orthorhombic ULa2S5 in Pnma by r²SCAN -> effective density of valence states at 300 K 5.9e+19 per cm³, distance to the next valence band of its spin 0.00 eV, distance to the valence top of the other spin 1.01 eV
ThBr3Cl in C2/m by r²SCAN+rVV10 -> field gradient Vzz (Th) -20.1 ×10²¹ V/m², field gradient's asymmetry (Th) 0.91, quadrupole coupling size (Th) 1510 MHz, highest NQR line (Th) 405 MHz, field gradient Vzz (Cl) 2.26 ×10²¹ V/m², field gradient's asymmetry (Cl) 0.12
trigonal EuPb2S3 in P-3m1 by r²SCAN+rVV10 -> nearest neighbours (Eu–S) 2.92 Å, nearest neighbours (Pb–S) 2.97 Å
monoclinic BiVO4 (bismuth vanadate) in C2/c by r²SCAN -> field gradient Vzz (Bi) -25.8 ×10²¹ V/m², field gradient's asymmetry (Bi) 0.95, quadrupole coupling size (Bi) 263 MHz, highest NQR line (Bi) 40.5 MHz, field gradient Vzz (V) -2.25 ×10²¹ V/m², field gradient's asymmetry (V) 0.66; vs measured: field gradient asymmetry = 0.38 (for V, by solid-state ⁵¹V NMR, on a polycrystal)
monoclinic MoRb2Se2S in C2/m by r²SCAN+rVV10 -> mean electron mass 4.80 m_e
rhombohedral C37H18Cl12O6P2 in R3 by r²SCAN+rVV10 -> energy above hull 278 meV/atom, cohesive energy 5.10 eV/atom, density 1.74 g/cm³
Na2Ta4O11 in R-3c by r²SCAN shifted to the HSE06 gap -> refractive index at long wavelengths 2.09, electronic permittivity 4.37, refractive index at 589 nm 2.14, birefringence at long wavelengths 0.072, birefringence at 589 nm 0.083, Abbe number 28
orthorhombic K2Te3 (potassium tritelluride) in Pnma by HSE -> calculated band gap 1.26 eV
monoclinic SnBa2Ge in P21/m by r²SCAN -> electrons per atom (filled shells, Ge 4s) 1.6, band centre from the Fermi level (filled shells, Ge 4s) -8.15 eV, electrons per atom (filled shells, Ge 4p) 3.6, band centre from the Fermi level (filled shells, Ge 4p) -1.99 eV
tetragonal GaMg2BaSi in I4mm by r²SCAN -> bulk modulus 47 GPa
tetragonal AlGaAg2Te4 in I-4 by r²SCAN+rVV10 -> mean Bader basin volume (Ag) 25.0 Å³, mean Bader basin volume (Ga) 18.0 Å³, mean Bader basin volume (Al) 8.6 Å³, mean Bader basin volume (Te) 41.3 Å³
monoclinic CsAgN2O6 in C2/m by r²SCAN -> nearest neighbours (N–O) 1.24 Å, nearest neighbours (Ag–O) 2.29 Å, nearest neighbours (Cs–O) 3.12 Å
rhombohedral PuY3Cs3O8 in R-3m by r²SCAN -> effective density of valence states at 300 K 3.3e+20 per cm³, distance to the next valence band of its spin 0.01 eV, distance to the valence top of the other spin 1.74 eV
orthorhombic Al5Pd3La in Cmcm by r²SCAN -> wavelength (dip in reflectance) 430 nm, reflectance (dip in reflectance) 41 %
Y2Ge5 in Pmmn by r²SCAN -> volume 21.0 Å³/atom
tetragonal Ag2SrP4O12 in P4/nbm by r²SCAN -> distance to the next valence band 0.06 eV
Ba2NpS6 in P42/nmc by r²SCAN+rVV10 -> other spins edge below the valence band top 0.26 eV, other spins edge above the conduction band bottom 0.57 eV
monoclinic Np2NaCs3S6 in C2/m by r²SCAN+rVV10 shifted to the HSE06 gap -> refractive index at long wavelengths 2.15, electronic permittivity 4.64, refractive index at 589 nm 2.28, birefringence at long wavelengths 0.107, birefringence at 589 nm 0.192, onset of direct absorption at 1 per μm 2.57 eV
triclinic C18H28MnN6O2S2 in P-1 by r²SCAN+rVV10 -> mean Bader charge (N) -1.37 e, mean Bader charge (H) 0.09 e, mean Bader charge (Mn) 1.57 e, mean Bader charge (C) 0.35 e, mean Bader charge (O) -1.19 e, mean Bader charge (S) 0.14 e
rhombohedral La8GeSb3Te4 in R-3m by r²SCAN+rVV10 -> band centre from the Fermi level (filled shells, Te 5s) -11.96 eV, electrons per atom (filled shells, Te 5p) 4.4, band centre from the Fermi level (filled shells, Te 5p) -3.71 eV
monoclinic UPr2Rb2Se6 in C2/m by r²SCAN+rVV10 (remark: 4f levels left out) -> energy above hull 23 meV/atom, density 5.05 g/cm³, net moment without 4f moments 0.00 μB per formula unit, formation energy with spin-orbit coupling -1.856 eV/atom
triclinic Hf3Y4O12 in P-1 by r²SCAN -> elastic constant (C45) -1.9 GPa, elastic constant (C46) 3.4 GPa, elastic constant (C56) 6.7 GPa
orthorhombic Co2Mg2Y7 in Imm2 by r²SCAN -> elastic constant (C44) 19.8 GPa, elastic constant (C55) 14.4 GPa, elastic constant (C66) 21.3 GPa
hexagonal Hf6GeSb2 in P-62m by r²SCAN -> volume 21.0 Å³/atom